crystal	symmetry	system	method	theoretical band-gap energy [eV]	measured
C2BiO3	C2/m	-2.4% biaxial strain in the (100) plane, other dimensions held	TPSSh	3.06	-
SrZn2P2	I4/mmm	-	hybrid DFT (HSE06)	0.88	SrZn2P2 (P-3m1): optical gap 1.7 eV (an indirect gap, at an unstated temperature, from a diffuse-reflectance Tauc plot, on a powder)
BaPdTe2O6	C2/c	-	hybrid DFT (HSE06)	3.34	-
rhombohedral BaTiO3	-	ε = +2.25% along [11-20], all other strain components zero	Hartree-Fock	12.74	unstrained BaTiO3 (tetragonal, P4mm): band gap 3.3 eV
Sn2CdS2Se	P3m1	-	HSE12	0.75	-
MgBe3Se4	P-43m	-	GW (G0W0@r2SCAN)	4.15	-
Ga2TaNbO8	Cm	-	B3LYP+SOC	5.57	-
hexagonal K3Bi	P63/mmc	keeping the K3Sb lattice	HSE06@PBE	0.68	-
B2 VRu	-	biaxially strained by +1% in the (110) plane	GW (G0W0@PBE)	0.00	unstrained VRu (CsCl type, Pm-3m): band gap 0 eV (a metal, no gap)
rhombohedral AlBAs2	R3m	at a pressure of 15 GPa	hybrid DFT (HSE06)	0.68	-
monoclinic Rb2BaThS4	P2/m	keeping the Rb2BaThSe4 lattice	hybrid DFT (HSE06)	3.30	-
tetragonal LaAgTe	P4/nmm	ε = +1.5% along [100], all other strain components zero	DFT-PBEsol	0.00	-
tetragonal RuAgZn2	P4/mmm	-	r2SCAN+SOC	0.00	-
monoclinic Rb2TlInO4	P2/m	biaxially strained by +1% in the (010) plane	r2SCAN0	3.44	-
wurtz-kesterite Ag2ZnSiS4	-	biaxially strained by -1.5% in the (010) plane	hybrid DFT (HSE06)	3.00	unstrained Ag2ZnSiS4 (Pc): optical gap 3.28 eV
Rb3HCl2	P-3m1	-	DFT-PBEsol	3.20	-
orthorhombic Ru2RhNiAl4	Pmm2	-2% [100] uniaxial strain	HISS	0.00	-
monoclinic Zn4AsPN6	Cm	-	DD-r2SCANH	4.05	-
γ-InSe	R3m	at a pressure of 1.5 GPa	mTASK	1.57	InSe (γ, R3m) at ambient pressure: band gap 1.29 eV
rock-salt TiC	Fm-3m	-	optB88-vdW	0.00	-
TaHfInC	P-3m1	on the lattice of TaNbInC	DFT (r2SCAN)	0.00	-
hexagonal LaFBr2	P63/mmc	+1.5% [11-20] uniaxial strain	rVV10	3.31	-
cubic BAs	-	[110], [001] shear strain component = +3.38%	hybrid DFT (HSE06)	1.68	unstrained BAs (cubic (zinc blende), F-43m): band gap 1.82 eV (single crystal, 300 K, UV-visible absorption)
tetragonal CuAg2In	I4/mmm	-	optB88-vdW	0.00	-